First-principles data

compound	space group	case	experimental value	theory	remark	result
Sn4Au5Cu	-	film, in (110) orientation,, about 12 Å thick	-	PBEsol	-	lattice parameter a 5.771 angstrom; b 11.84 angstrom; ⟨dNN⟩ 2.681 angstrom; thickness between the outermost atoms 10.14 angstrom
monoclinic AlCu2S3	Cc, no. 9	Si_Al center, 1 in 6	-	HSE06	-	average DOS within approximately ±0.4 eV of the Fermi level 0.363 states/eV per atom
(001)-oriented cubic Nb4GeSe8 surface	F-43m, no. 216	5.2 Å film	-	HSE12	-	electron affinity χ 4.9 eV
B1 scandium monoselenide	-	Zn_Sc center, 1 in 16	-	r2SCAN	-	substitution energy 2.3 eV
double perovskite NiMnSc2O6	-	neutral V_O center (site 2 of 3), 40-atom cell	-	r2SCAN+rVV10	not the ground state	total magnetization of the cell 20 Bohr magnetons; largest single-site spin moment (m_max) 3.199 Bohr magnetons
tetragonal Pt2CoZr	I4/mmm, no. 139	neutral Zr_Pt center, 36-atom cell, from the pure elements	-	SevenNet-l3i5 (machine-learned potential)	-	defect formation energy 1.2 eV
AuAlSe2	I-42d	-	-	PET-OMAD-S (machine-learned potential)	-	mean atomic volume 24 Å^3/atom
ZrNb2Ti3Ge2Si	Amm2	-	-	PBEsol	-	average DOS within approximately ±0.4 eV of the Fermi level 0.554 states/eV per atom; enthalpy of mixing ΔH_mix from the P-62m end members Zr3Ti3Ge2Si and Nb3Ti3Ge2Si -11.38 meV/atom
2H-tungsten disulfide	-	two-dimensional crystal, 2 layers	WS2 (R3m): ionisation energy = 5.74 eV (film, 1 layer)	LDA	-	ionization potential 5.2 eV
rhombohedral lanthanum aluminate	R-3c, no. 167	-	band gap = 5.6 eV (single crystal, optical measurement)	HSE06	-	theoretical width of the largest electronic gap close to EF 5.334 eV; theoretical energy gap between occupied and unoccupied states 5.334 eV
A15 IrTi3	-	-	-	r2SCAN+rVV10	-	average DOS within approximately ±0.4 eV of the Fermi level 1.218 states/eV per atom
cubic Ni2ZrSc	Fm-3m, no. 225	neutral Zr_Ni center, 32-atom cell, from the pure elements	-	r2SCAN	doubtful	defect formation energy 2.9 eV
orthorhombic GaAlCoIr2HfTi2	I212121, no. 24	-	-	PET-OMat-S (machine-learned potential)	doubtful: it relaxed to a cell whose proportions differ from the given one's by over 8%	GH 42.42 GPa; VRH Young's modulus 117.1 GPa; maximum zone-centre phonon frequency ω_max of the modelled cell 378.0 1/cm; enthalpy of mixing ΔH_mix from the P-4m2 end members Ti2HfIr2CoAl2 and Ti2HfIr2CoGa2 0.527 meV/atom; isotropic Poisson ratio (VRH) 0.381; vL (polycrystal) 4.452 km s⁻¹
monoclinic IST (In3SbTe2)	C2/m, no. 12	Cl_Te center, 1 in 10	-	r2SCAN	doubtful: it includes the strain energy of another functional's geometry	substitution energy -0.7 eV
Nb3S4	P63/m	Ti substituting for Nb, 1 in 12	-	MS1	-	average DOS within approximately ±0.4 eV of the Fermi level 0.373 states/eV per atom
(110)-oriented tetragonal Fe4MoV5 surface	P4/mmm, no. 123	8.2 Å film	-	PBEsol	-	net magnetization 0.0 μ_B/atom
(010)-oriented monoclinic ZnHgCdSe3 surface	Cm, no. 8	10.5 Å film	-	SCAN+rVV10	-	ionization potential 5.8 eV
alpha-zinc orthovanadate	-	-	band gap = 2.96 eV (powder, UV-vis absorption edge with integrating sphere)	HSE12	-	theoretical width of the largest electronic gap close to EF 5.074 eV; theoretical energy gap between occupied and unoccupied states 5.074 eV
(111)-oriented L12 Pd3Pu surface	Pm-3m, no. 221	9.3 Å film	-	PBEsol	-	⟨dNN⟩ 2.811 angstrom; slab thickness between the outermost nuclei 7.111 angstrom; minimum interatomic distance 2.801 angstrom
Fe4Co2SnSi	P-4m2	Ru substituting for Fe (13-fold site), 1 in 16	-	r2SCAN	-	lattice parameter a 4.075 angstrom; unit-cell edge length c 5.881 angstrom; average nearest-neighbor distance at the 13-coordinate dopant site 2.671 angstrom; ΔV/V (per-atom volumes) 1.003 %
cubic In2Ni6N	Fm-3m, no. 225	Ge_In center, 1 in 8	-	SOGGA	-	substitution energy -0.2 eV
h-barium titanate	-	-	BaTiO3 (P4mm): band gap = 3.15 eV	N12-SX	-	theoretical width of the largest electronic gap close to EF 3.332 eV; theoretical energy gap between occupied and unoccupied states 3.332 eV
(100)-oriented tetragonal Pd2HfSi2 surface	I4/mmm, no. 139	3.9 Å film	-	r2SCAN	-	surface energy per unit area 1.7 J m⁻²
(10-11)-oriented trigonal PdRhIr surface	P-3m1, no. 164	9.2 Å film	-	r2SCAN	-	WF 5.1 eV